Simulation summary

compound  symmetry  case  measured  theory  remark  result
Ga2AlSbAs2  C222, no. 21  -  -  r2SCAN+SOC  -  electronic density of states near the Fermi level (within about 0.4 eV) 0.327 states/eV per atom
V2RhC  P63/mmc  -  -  DFT-PBEsol  -  K0 263 GPa
Hf2NbAs  P4/mmm  -  -  rVV10  -  electronic density of states near the Fermi level (within about 0.2 eV) 0.631 states/eV per atom; mean Fermi velocity ⟨vF⟩ 4.099 10⁵ m/s
NaGeSb  P3m1, no. 156  -  -  hybrid DFT (HSE06)  -  formation energy from the elements -0.20 eV per atom
F (fluorine)  Fmmm, no. 69  -  -  RS-DDH  -  calculated direct gap Eg,dir 11.17 eV
SrAuIn2Ge  I4mm, no. 107  +0.5% uniaxial strain parallel to [110]  -  r2SCAN+SOC  -  cell volume per atom 24.6 Å3/atom
NiAs-type vanadium monosulfide  -  -  -  SevenNet-0 (machine-learned potential)  without LO-TO splitting  top zone-centre optical mode 373 1/cm
Pd2B  I4/mcm, no. 140  -  Pd2B (Pnnm): volume 12.47 Å³/atom (diffraction)  r2SCAN+rVV10  -  cell volume per atom 11.6 Å3/atom
La6Te4SO  C2/m, no. 12  -  -  MACE-MPA-0 (machine-learned potential)  -  polycrystalline transverse sound velocity 2.033 km/s; Debye temperature from elastic wave velocities 219.5 K
In2Ga3As4Sb  R3m, no. 160  biaxial ε∥ = +2%, (0001) plane  -  PET-OMAD-S (machine-learned potential)  -  lowest ω_opt(Γ) (< 0 if imaginary) 29.37 1/cm
MnRu3Ga2  P-3m1, no. 164  -  -  DFT-PBEsol  -  formation energy from the elements -0.25 eV per atom
Ga4Al3N7  R3m, no. 160  -  -  DFT (r2SCAN)  -  CBM effective mass 0.25 m_e
InNiSn  F-43m  -  -  DFT (r2SCAN)  -  density ρ 8.253 g/cm3; ⟨dNN⟩ 2.673 Å; lattice parameter a 6.173 Å; average nearest-neighbor distance at the 4-coordinate Sn site 2.673 Å
ZrPt3Si2  P6/mmm  -  -  hybrid DFT (HSE06)  -  K0 210 GPa
ZrAuCu4  F-43m, no. 216  biaxial ε∥ = -1.6%, (111) plane  -  PET-MAD-S 1.6 (machine-learned potential)  without LO-TO splitting  top zone-centre optical mode 353 1/cm
TaSiC2  R3m  -  -  LAK  -  electronic density of states near the Fermi level (within about 0.2 eV) 0.352 states/eV per atom; mean Fermi velocity ⟨vF⟩ 3.713 10⁵ m/s
Pb4HgS5  R-3m, no. 166  -  -  DFT (LDA)  -  calculated direct gap Eg,dir 0.428 eV
Ni2Co3Pd  P-6m2, no. 187  -  -  hybrid DFT (HSE06)  -  calculated energy band gap 0.00 eV
Na2GaAlO4  I-4, no. 82  -  -  WC  doubtful  hole effective mass mh* harmonically averaged over directions 2.857 m_e
NaGeH3 (germylsodium)  P21/m, no. 11  -  -  SG4  -  static εr 9.5
Rh2ZnAl  Fm-3m  -  -  rSCAN  -  calculated energy band gap 0.00 eV
YP2  P6/mmm, no. 191  -  -  MACE-MPA-0 (machine-learned potential)  without LO-TO splitting  top zone-centre optical mode 168 1/cm
AlTlSb2  I-42d  -  -  rev-vdW-DF2  -  calculated energy band gap 0.00 eV
SnC (tin carbide)  P42/mnm, no. 136  -  -  rev-vdW-DF2  -  lowest ω_opt(Γ) (< 0 if imaginary) 41.93 1/cm